Simulation summary

Calculations on the (1-12) surface of Li3Ni4SbO8 [P-1] (slab: large) with the study of adsorption in HSE06 (starting from r²SCAN's structures) yield an adsorption energy of H by HSE06 of 0.82 eV.
Calculations on the (001) surface of BaRh2Sn2 [I4/mmm] with PBEsol yield a work function of 1.9 eV.
Calculations on the (001) surface of Cs2CaF4 [I4/mmm] with r²SCAN+rVV10 yield a surface energy of 0.2 J/m².
With r²SCAN with independent particles and HSE06's gap, we obtain for GaGeTe [R-3m] (gap: HSE06, wavelength: 589, thickness: 500) a spread of the onset of absorption between polarisations of 0.09 eV, an absorption coefficient at 589 nm of 6.13 per μm, a limiting solar efficiency of a film 500 nm thick of 20.8 % and an electronic permittivity by independent particles of 9.79.
Calculations on Y10Pb4C3 [I4/mmm] with r2SCAN yield a formation energy of -0.7 eV per atom.
Calculations on ordered CdTe0.75S0.25 [Pmm2] with r²SCAN+rVV10 yield a theoretical band gap of 0.9 eV.
Calculations on BaPdSi(110) surface [P2_13] with r2SCAN (remark: on (110), S next to Ba and Si, H to Ba and Pd) yield an energy of H2S's fragments side by side in r2SCAN of -1.97 eV.
With r2SCAN, we obtain for Nb21S8 [I4/m] a volume of 16 Å³ per atom.
Experimentally, Ru2Ge3 (P-4c2) has a volume of 14.76 Å³/atom (diffraction). Calculations on tetragonal Ru2Ge3 with r2SCAN yield a volume of 15 Å³ per atom.
In experiments on RbPO3 (P21/c), the formation enthalpy is -1237 kJ/mol, or -2.565 eV/atom (298.15 K, National Bureau of Standards evaluation of decomposition pressures). Calculations on rubidium metaphosphate [P2_1/c] with r2SCAN yield a formation energy of -2.4 eV per atom.
With r²SCAN+U, we obtain for La4Ti5Si4O22 [C2/m] a volume of 12 Å³ per atom.
With r2SCAN, we obtain for Sc2Mo(001) surface [Cmcm] a work function of 2.8 eV.
When MoO(PO4) (P4/n) is measured, the density is 4.19 g/cm³ (single crystal, X-ray density, X-ray diffraction). Calculations on MoO(PO4) [Cc] with r²SCAN+U yield a density of 3.96 g/cm³ and an energy above competing phases of 6 meV/atom.
Calculations on silver sulphide(010) surface [Cmcm] with the study of adsorption in HSE06 (starting from r²SCAN's structures) yield an adsorption energy of CO by HSE06 of -0.11 eV.
With HSEsol, we obtain for Mg7ZnGa16Te16Se16 [C2] a formation energy of -0.7 eV per atom.
With r²SCAN+rVV10, we obtain for NdCrB4 [Pbam] a bulk modulus of 195 GPa.